DFT (LDA) run on YNaAsBr (R3m), at 8 GPa finished: ΔV/V = -14.91 %
DFT-PBE run on Co₃FeErB (P6/mmm) finished: cell volume per atom = 12.3 A^3/atom
PW91 run on Ni₃Ta₃GeSi₂ (P6̄2m), at 12 GPa finished: density of states N(E) averaged over approximately E_F ± 0.2 eV = 0.746 states/eV per atom
DFT-PBEsol run on Cr₆PGe₅ (R32) finished: density of states N(E) averaged over approximately E_F ± 0.4 eV = 0.842 states/eV per atom
DFT-PBE run on AlCuNi (Cm) finished: density of states N(E) averaged over approximately E_F ± 0.2 eV = 0.506 states/eV per atom
DFT-PBE run on Ni₃Fe₂Mn (Pmma), +0.75% uniaxial strain along [001] finished: calculated band-gap energy = 0.00 eV
rVV10 run on β-PbO, +2.25% shear strain between [001] and [100] finished: calculated direct band gap = 2.085 eV; vs measured: unstrained PbO (P4/nmm): smallest direct gap 2.84 eV (300 K, optical absorption)
DFT-PBEsol run on MnFe2Pt2Pd7 (Pmm2) finished: net magnetization = 1.10 Bohr magnetons per atom
DFT-PBE run on MoGeSi (Cmcm) finished: distance from germanium to the furthest atom in its first coordination sphere = 2.752 Å
DFT (LDA) run on Sn₂Ge₂SeS₂Te (Pm), +1.6% uniaxial strain along [001], other dimensions held finished: calculated direct band gap = 0.538 eV
GFN1-xTB (tight binding) run on SnSi5 (Imm2), -3% biaxial strain in the (001) plane finished: strain energy per atom = 16.28 meV/atom, average of the two in-plane principal stresses (tension taken as positive) = -3.750 GPa
DFT-PBEsol run on ZnCdMg₂S₄ (C2/m) finished: Debye temperature from elastic constants = 414.7 K
MACE-MPA-0 (machine-learned potential) run on Ti₂CaEuO₆ (P4/mmm) finished: min. optical phonon freq. at Γ (imag. as negative) = -101.0 cm^-1
DFT-PBEsol run on SnCdCu₂O₄ (P3̄m1) finished: density of states N(E) averaged over approximately E_F ± 0.4 eV = 0.406 states/eV per atom, spin polarization near the Fermi level = -22.81 %, highest spin magnetic moment among all atomic sites = 0.169 μB
DFT (LDA) run on K₆Si₂O₇ (P2₁/c), +2.4% uniaxial strain along [010], other dimensions held finished: calculated direct band gap = 3.382 eV
PET-MAD-S 1.6 (machine-learned potential) run on Al₅CuNiPt₂ (P3m1), at 4.5 GPa finished: cell volume per atom = 15.8 A^3/atom